Experiment gives LuFeO3 (Pnma) a volume of 10.94 Å³/atom (diffraction).
Task: estimate the r2SCAN0 result for orthorhombic LuFeO3 in Pnma.
Answer: volume 10.8 Å3/atom

Experimentally, TiAg (P4/mmm) has a volume of 17.17 Å³/atom (diffraction).
Q: What does revTPSS give for B11 TiAg in P4/nmm?
A: The volume is 16.7 Å3/atom.

Experimentally, K2SiO3 (P21/c) has a volume of 16.80 Å³/atom (diffraction).
Task: estimate the rVV10 result for K₂SiO₃ in P2₁/c.
Answer: volume 16.8 Å3/atom

As measured, SnZrNi2 (Fm-3m) has a volume of 15.38 Å³/atom (diffraction).
Q: What does vdW-DF-cx give for SnZrNi₂ in Fm3̄m?
A: The volume is 15.2 Å3/atom.

Experiment gives BiI3 (R-3) a volume of 42.23 Å³/atom (diffraction).
Task: estimate the OFR2 result for rhombohedral BiI₃.
Answer: volume 43.0 Å3/atom

When Na5Al3F14 (P4/mnc) is measured, the volume is 11.63 Å³/atom (diffraction).
Q: What does r2SCANh give for Na5Al3F14 in P4/mnc?
A: The volume is 11.3 Å3/atom.

Experimentally, TaYO4 (P2/c) has a volume of 12.22 Å³/atom (diffraction).
Q: What does MS2 give for M'-TaYO₄ in P2/c?
A: The volume is 12.2 Å3/atom.

Experiment gives BaNd2CuO5 (P4/mbm) a volume of 14.52 Å³/atom (diffraction).
Task: estimate the revPBE+D3 result for BaNd2CuO5 in P4/mbm.
Answer: volume 14.6 Å3/atom